Simulation summary

## HfZr2TiN4 [P4/mmm]
RPBE results
average volume per atom: 11.7 A^3/atom

## Pd₂CuSb [P3m1]
LDA results
average volume per atom: 16.0 A^3/atom

## alpha-Zr
PBE results
basal-plane resistivity scaling figure of merit (ρ_0λ): 16.00 10⁻¹⁶ Ω m²
ρ_0λ along c: 10.50 10⁻¹⁶ Ω m²

## NaLi₂Sb [Fm-3m], under 7.5 GPa pressure
PET-MAD-S 1.6+D3(BJ) (machine-learned potential) results
average volume per atom: 15.9 A^3/atom

## Ta₂VN₃ [P-62m]
r2SCAN results
remark: without LO-TO splitting
maximum zone-center phonon frequency (no LO-TO splitting): 709 cm^-1

## CdGeN₂ [R-3m], using the ZnGeN₂ cell parameters
GLLB-SC results
theoretical direct gap E_g,dir: 2.820 eV

## CdZnSe2 [P-4m2]
HSE06@PBE results
theoretical E_gap: 1.72 eV
measured: CdZnSe2 (alloy, F-43m): band gap 2.1 eV (experimental value quoted from Adachi's 2009 compilation)

## cubic InP [F-43m], -2% uniaxial deformation along [111]
PET-OMat-S+D3(BJ) (machine-learned potential) results
strain energy: 3.352 meV atom⁻¹
uniaxial normal stress (compression negative): -2.049 GPa

## ordered In₀.₅Sc₀.₅N [P3m1]
PBE results
CBM effective mass: 0.20 mₑ

## BN [Fmm2]
rev-vdW-DF2 results
average volume per atom: 9.0 A^3/atom
measured: BN (F-43m): volume 5.91 Å³/atom (diffraction)

## zinc-blende BeSe [F-43m], +2.4% uniaxial strain along [110], other dimensions held
B3LYP results
theoretical E_gap: 4.04 eV
measured: unstrained BeSe (adamantine, F-43m): band gap 4.3 eV (300 K)

## hexagonal diamond Si [P6₃/mmc], under 8 GPa pressure
GW (G0W0 from PBE) results
theoretical direct gap E_g,dir: 1.842 eV
measured: Si (phase not stated) at ambient pressure: smallest direct gap 3.4 eV (4 K)

## Y₃ScNi₄Bi₄ [P-43m]
PBEsol results
average volume per atom: 21.2 A^3/atom

## InAl₂P₃ [I-4m2]
HSE06@PBE results
theoretical direct gap E_g,dir: 2.566 eV

## Sr₂PdO₃ [Immm]
PBEsol results
Voigt–Reuss–Hill shear modulus: 62.86 GPa
Hill-averaged Young's modulus: 158.5 GPa
isotropic Poisson ratio (VRH): 0.261
polycrystalline longitudinal sound velocity: 5.616 km/s
polycrystalline transverse sound velocity: 3.194 km/s

## YMg [Pm-3m], using the YZn cell parameters
PBEsol results
resistivity ρ at 300 K: 38.9 μΩ-cm

## Al₃PAs₂ [I-4m2], using the Al₃PSb₂ cell parameters
PBEsol results
theoretical direct gap E_g,dir: 1.009 eV

## ordered Mg₀.₂₅Zn₀.₇₅Se [I-42m]
r2SCAN results
CBM effective mass: 0.15 mₑ

## rock-salt NaBr
PET-OMAD-S (machine-learned potential) results
average volume per atom: 26.1 A^3/atom
measured: volume 26.64 Å³/atom (diffraction)

## NbW₂ [I4/mmm]
PET-OMAD-S (machine-learned potential) results
elastic modulus C44: 89.86 GPa
isotropic Poisson ratio (VRH): 0.333
polycrystalline longitudinal sound velocity: 4.813 km/s
polycrystalline transverse sound velocity: 2.409 km/s
Debye temperature from elastic constants: 317.4 K

## Ti₂CuIn [I4/mmm]
MACE-MPA-0 (machine-learned potential) results
remark: without LO-TO splitting
maximum zone-center phonon frequency (no LO-TO splitting): 234 cm^-1

## Ca₂PCl [R-3m]
PET-OMat-S (machine-learned potential) results
heat of formation: -1.74 eV per atom

## rock-salt NaI
PBE results
harmonic average of the effective mass of holes over crystal directions: 0.815 mₑ
Voigt–Reuss–Hill shear modulus: 8.31 GPa
Hill-averaged Young's modulus: 21.06 GPa
elastic modulus C11: 29.47 GPa
elastic modulus C12: 7.87 GPa
elastic modulus C44: 6.97 GPa
measured: shear modulus 8.5 GPa (polycrystal, 298 K), Young's modulus 22 GPa, C11 29.3 GPa (single crystal), C12 9 GPa (cubic, single crystal, 298 K), C44 7.33 GPa (cubic, single crystal)

## CsCl-type IrAl, under 10 GPa pressure
PBEsol results
average volume per atom: 12.9 A^3/atom